Fe3Pt2Pd3Ni4 [P2/m]
functional: PBEsol
cell parameter a: 5.255 Å
b lattice parameter: 3.668 Å
lattice parameter c: 8.292 Å

stishovite (SiO2) [P42/mnm], (001) face, 6.7 Å thick film
functional: r2SCAN+rVV10
calculated smallest direct gap: 3.207 eV
expt.: bulk SiO2 (P42/mnm): optical gap = 8.75 eV (single crystal, 290 K, optical absorption threshold)